Simulation summary

Compound	Space group	Case	Theory	Remark	Result	experiment
K<sub>2</sub>MgSnTe<sub>4</sub>	I-42m	-	HSE06	-	calculated largest energy gap near the Fermi level 1.811 eV; calculated energy gap between occupied and unoccupied states 1.811 eV	-
Ga<sub>8</sub>Te<sub>2</sub>Se<sub>3</sub>S<sub>3</sub>	P1	neutral Ga vacancy defect (Vac<sub>Ga</sub>) (site 5 of 8), 32-atom supercell	vdW-DF-C09	-	calculated largest energy gap near the Fermi level 0.731 eV; calculated energy gap between occupied and unoccupied states 0.000 eV	-
Cd<sub>4</sub>Hg<sub>3</sub>Te<sub>7</sub>	P1	neutral antisite Cd on the Hg sublattice (Cd<sub>Hg</sub>) (site 3 of 3), 28-atom supercell	HSE06	-	calculated largest energy gap near the Fermi level 0.867 eV; calculated energy gap between occupied and unoccupied states 0.867 eV	-
RbHg2F5	Immm	Cu substituting for Hg, 1 in 10	LDA	-	calculated largest energy gap near the Fermi level 0.638 eV; calculated energy gap between occupied and unoccupied states 0.638 eV	-
Cd<sub>2</sub>Zn<sub>2</sub>S<sub>3</sub>Se	P2	-	LDA	-	calculated largest energy gap near the Fermi level 1.233 eV; calculated energy gap between occupied and unoccupied states 1.233 eV	-
strontium metasilicate	P-1	Fe incorporated on the Si sublattice (Fe<sub>Si</sub>) (site 3 of 3), 1 of 6 replaced	B3LYP	-	calculated largest energy gap near the Fermi level 2.714 eV; calculated energy gap between occupied and unoccupied states 2.714 eV; net magnetic moment of the simulation cell (spin only) 4 μB; largest atomic spin magnetic moment 3.072 μB	-
Mg3V2O8	Cmce	Se substituting for Mg (site 2 of 2), 1 in 6	HSE06	-	calculated largest energy gap near the Fermi level 2.181 eV; calculated energy gap between occupied and unoccupied states 2.181 eV	undoped Mg3V2O8 (Cmce): optical gap 3.85 eV (fundamental absorption boundary, optical absorption)
Cu<sub>4</sub>In<sub>3</sub>GaO<sub>8</sub>	P2/m	neutral O vacancy defect (Vac<sub>O</sub>) (site 2 of 4), 32-atom supercell	LDA	-	calculated largest energy gap near the Fermi level 0.689 eV; calculated energy gap between occupied and unoccupied states 0.689 eV	-
alpha-quartz germanium dioxide	-	Mo incorporated on the Ge sublattice (Mo<sub>Ge</sub>), 1 of 9 replaced	r2SCAN	-	calculated largest energy gap near the Fermi level 3.026 eV; calculated energy gap between occupied and unoccupied states 0.913 eV	undoped GeO2 (hexagonal, quartz type, P3121): band gap 6.6 eV
LiH<sub>3</sub>Se<sub>2</sub>O<sub>6</sub>	P1	-	DD-r2SCANH	-	calculated largest energy gap near the Fermi level 7.880 eV; calculated energy gap between occupied and unoccupied states 7.880 eV	LiH3Se2O6 (Pc): optical gap 4.9 eV (single crystal, 293 K, optical absorption edge)
Ca2PtO4	Pbam	neutral Pt-on-Ca antisite, 28-atom cell	HSE06	-	calculated largest energy gap near the Fermi level 2.335 eV; calculated energy gap between occupied and unoccupied states 2.335 eV	-
Fr<sub>2</sub>PdBr<sub>6</sub>	Fm-3m	-	HLE16	-	calculated largest energy gap near the Fermi level 0.859 eV; calculated energy gap between occupied and unoccupied states 0.859 eV	-
SrCu<sub>2</sub>B<sub>2</sub>O<sub>6</sub>	I4/mcm	-	HSE06	not the ground state; doubtful	calculated largest energy gap near the Fermi level 3.357 eV	-
perovskite YGaO<sub>3</sub>	-	-	r2SCAN	-	calculated largest energy gap near the Fermi level 4.806 eV; calculated energy gap between occupied and unoccupied states 4.806 eV	-
AgNCO	Cmcm	Sc incorporated on the Ag sublattice (Sc<sub>Ag</sub>), x_Sc = 12.5%	HSE06	-	calculated largest energy gap near the Fermi level 1.699 eV; calculated energy gap between occupied and unoccupied states 0.985 eV	undoped AgNCO (Cmcm): optical gap 4.0 eV (optical)
Mg<sub>3</sub>CdZn<sub>2</sub>O<sub>6</sub>	C222	neutral Zn vacancy defect (Vac<sub>Zn</sub>), 48-atom supercell	r2SCAN	-	calculated largest energy gap near the Fermi level 1.888 eV; calculated energy gap between occupied and unoccupied states 0.025 eV	-